crystal & symmetry & case & expt. & method & remark & result \\
\hline
ordered MgS$_{0.5}$Te$_{0.5}$ & P$\bar{4}$m2 & - & - & DFT (PBE) & - & volume 28.2 Å³/atom \\
ordered Ga$_{2.5}$Al$_{2.5}$C$_{3}$As & P3m1 & biaxial ε$_{∥}$ = +1%, (0001) plane & - & DFT (PBEsol) & - & volume 14.4 Å³/atom \\
zinc-blende copper monoiodide & - & biaxial ε$_{∥}$ = -1%, (111) plane & unstrained CuI (γ, F-43m): hole mass = 1.4 m_e & GFN1-xTB (tight binding) & - & hole mass (harmonic mean over directions) 0.800 m_e; energy relative to the unstrained cell 1.687 meV/atom; mean in-plane stress, positive in tension -0.894 GPa \\
ordered Al$_{0.5}$In$_{0.5}$GaS$_{3}$ & R3 & - & - & DFT (PBEsol) & - & lattice constant a 6.212 Å; lattice constant c 16.78 Å; density 4.207 g/cm³; mean distance to the nearest neighbour 2.395 Å; shortest distance from Ga to its first shell of neighbours 2.374 Å; longest distance from Ga to its first shell of neighbours 2.610 Å \\
Ge$_{6}$Se$_{5}$Te & Cm & uniaxial [001] strain of -1.2% & - & MACE-MPA-0 (machine-learned potential) & - & energy relative to the unstrained cell 0.445 meV/atom; uniaxial stress, positive in tension -0.496 GPa \\
ordered HgS$_{0.8}$Te$_{0.2}$ & I$\bar{4}$m2 & - & - & r2SCAN0 & - & calculated smallest direct gap 0.604 eV \\
ordered In$_{0.5}$Al$_{0.5}$N & P3m1 & - & - & DFT (PBEsol) & - & lowest optical phonon at the zone centre (negative if imaginary) 142.8 cm⁻¹ \\
InNbO$_{4}$ (indium orthoniobate) & Cmmm & biaxial ε$_{∥}$ = +1%, (001) plane & - & DFT (PBEsol) & - & lattice constant a 6.830 Å; lattice constant b 7.049 Å; lattice constant c 3.117 Å; density 6.014 g/cm³; mean distance to the nearest neighbour 2.009 Å; shortest distance from Nb to its first shell of neighbours 1.967 Å \\
CoMnV2O7 & C2 & -3% uniaxial strain along [010] & - & DFT (PBEsol) & doubtful & density of states within about 0.4 eV of the Fermi level 0.484 states/eV per atom; spin polarisation near the Fermi level -44.77 % \\
ordered Mg$_{0.25}$Cd$_{0.25}$Zn$_{0.5}$S & Pm & - & - & DFT (PBEsol) & - & lowest optical phonon at the zone centre (negative if imaginary) 46.17 cm⁻¹; mean electronic relative permittivity 5.621; long-wavelength refractive index (mean over directions) 2.371 \\
CrMoO$_{7}$Y$_{2}$ & Imma & - & - & r2SCAN meta-GGA & - & largest spin moment on one atom 2.930 μB \\
trigonal BaSi2 & P-3m1 & -3% biaxial strain in the (0001) plane & unstrained BaSi2 (P-3m1): volume = 25.20 Å³/atom (diffraction) & r2SCAN meta-GGA & - & volume 24.5 Å³/atom \\
CuMg$_{6}$S$_{7}$ & R$\bar{3}$m & - & - & MACE-MPA-0 (machine-learned potential) & - & lowest optical phonon at the zone centre (negative if imaginary) 23.11 cm⁻¹ \\
CoIr$_{3}$Ni$_{2}$Si$_{3}$ & P3m1 & - & - & DFT (PBE) & - & volume 14.5 Å³/atom \\
BGeTe & - & 2D sheet & - & MS2 & - & ionization potential 3.61 eV \\
CaNa & P4/mmm & - & - & DFT (PBE) & doubtful & mean Fermi velocity 5.535 10⁵ m/s \\
ordered PbSi$_{0.5}$Ge$_{1.5}$ & P3m1 & in the Sn$_{2}$SiGe$_{3}$ lattice & - & DFT (PBEsol) & - & density of states within about 0.4 eV of the Fermi level 0.305 states/eV per atom \\
O$_{6}$PbSnSrTi & Pmm2 & in the BaSrTiSnO$_{6}$ lattice & - & MACE-MPA-0 (machine-learned potential) & - & lowest optical phonon at the zone centre (negative if imaginary) -25.80 cm⁻¹ \\
BaTiO$_{3}$ (barium metatitanate) & Amm2 & biaxial ε$_{∥}$ = +1.5%, (001) plane & BaTiO3 (Amm2): a = 3.984, b = 5.674, c = 5.692 Å (diffraction, on the paper's own axes); unstrained BaTiO3 (phase not stated): density = 5.9 g/cm³ (described as isotropic) & DFT (PBE) & - & lattice constant a 4.042 Å; lattice constant b 5.895 Å; lattice constant c 5.820 Å; density 5.586 g/cm³; mean distance to the nearest neighbour 2.071 Å; shortest distance from O to its first shell of neighbours 1.847 Å \\
ZnGeN$_{2}$ (zinc germanium dinitride) & R3m & in the ZnSiN$_{2}$ lattice & - & SevenNet-l3i5 (machine-learned potential) & - & lowest optical phonon at the zone centre (negative if imaginary) 104.9 cm⁻¹ \\
GePb & P3m1 & in the SnGe lattice & - & DFT (PBE) & - & density of states within about 0.2 eV of the Fermi level 0.307 states/eV per atom \\
ordered WS$_{0.25}$Se$_{1.75}$ & Pm & biaxial ε$_{∥}$ = +1%, (001) plane & - & PBE+D3(BJ) & - & lattice constant a 5.709 Å; lattice constant b 3.297 Å; lattice constant c 12.68 Å; density 9.185 g/cm³; mean distance to the nearest neighbour 2.509 Å; shortest distance from W to its first shell of neighbours 2.416 Å \\
IScSe$_{2}$Sn & I$\bar{4}$m2 & - & - & DFT (PBE) & without LO-TO splitting & highest zone-center phonon 238 cm-1 \\
GePt$_{6}$Si$_{2}$ & P31m & under an applied pressure of 6 GPa & - & MS2 & - & volume 14.2 Å³/atom \\